Hf₂CO (space group P3̄m1) | GGA-PBE | volume per atom: 12.3 Å3/atom
RbLaO₂ (space group R3̄m), under an applied pressure of 7.5 GPa | AM05 | volume per atom: 17.9 Å3/atom; vs experiment: RbLaO2 (R-3m) at ambient pressure: volume 19.82 Å³/atom (diffraction)
Ti2MoB6 (space group R-3m) | GGA-PBEsol | volume per atom: 8.4 Å3/atom
TiWN₂ (space group P6̄m2) | GGA-PBE | volume per atom: 10.0 Å3/atom
Hf₂CN (space group R3̄m) | rev-vdW-DF2 | volume per atom: 11.9 Å3/atom
Al₂BAs₃ (space group I4̄m2), -1.5% equibiaxial strain in (110) | DFT-LDA | volume per atom: 18.9 Å3/atom
CsCl-type RuAl, +0.8% [110] uniaxial strain | r2SCAN meta-GGA | volume per atom: 13.3 Å3/atom; vs experiment: unstrained RuAl (Pm-3m): volume 13.39 Å³/atom (diffraction)
In₂AlP₃ (space group I4̄m2) | r2SCAN meta-GGA | volume per atom: 23.8 Å3/atom
Ta₆SnSb (space group Pm3̄) | MS2 | volume per atom: 18.1 Å3/atom
Li₂CaGeO₄ (space group I4̄2m), +1.5% equibiaxial strain in (001) | GGA-PBE | volume per atom: 11.5 Å3/atom; vs experiment: unstrained Li2CaGeO4 (I-42m): volume 10.89 Å³/atom (diffraction)
rock-salt KBr | r2SCAN meta-GGA | volume per atom: 36.1 Å3/atom; vs experiment: volume 35.69 Å³/atom (diffraction)
HfTiO4 (space group I41/amd) | GGA-PBEsol | volume per atom: 12.0 Å3/atom
HfTaC₂ (space group P4/nmm) | MACE-MPA-0 (machine-learned potential) | volume per atom: 11.8 Å3/atom
Ga₂AlP₃ (space group P3m1) | r2SCAN meta-GGA | volume per atom: 20.6 Å3/atom
YScAlN3 (space group P3m1) | GGA-PBEsol | volume per atom: 11.2 Å3/atom
ordered YSb₀.₂₅P₀.₇₅ (space group Pm3̄m) | PET-OMAD-S (machine-learned potential) | volume per atom: 23.8 Å3/atom
rutile GeO₂, -1.2% equibiaxial strain in (001) | CHGNet 0.3.0 (machine-learned potential) | volume per atom: 9.6 Å3/atom; vs experiment: unstrained GeO2 (P42/mnm): volume 9.21 Å³/atom (diffraction)
L10 PdCd | r2SCAN meta-GGA | volume per atom: 17.1 Å3/atom; vs experiment: volume 16.64 Å³/atom (diffraction)
zinc-blende BP (space group F-43m), +0.75% biaxial strain in the (110) plane | GGA-PBEsol | volume per atom: 11.7 Å3/atom; vs experiment: unstrained BP (F-43m): volume 11.77 Å³/atom (diffraction)
half-Heusler TiNiSi, under an applied pressure of 10 GPa | r2SCAN meta-GGA | volume per atom: 13.5 Å3/atom; vs experiment: TiNiSi (Pnma) at ambient pressure: volume 13.19 Å³/atom (diffraction)
antifluorite K₂Se | vdW-DF-C09 | volume per atom: 36.5 Å3/atom; vs experiment: volume 37.69 Å³/atom (diffraction)
SnGeO4 (space group Cmmm) | vdW-DF-C09 | volume per atom: 11.1 Å3/atom
AlB2-type MgB₂, -0.8% equibiaxial strain in (112̄0) | GGA-PBEsol | volume per atom: 9.3 Å3/atom; vs experiment: unstrained MgB2 (P6/mmm): volume 9.68 Å³/atom (diffraction)
w-BN | PW91 | volume per atom: 6.0 Å3/atom; vs experiment: BN (F-43m): volume 5.91 Å³/atom (diffraction)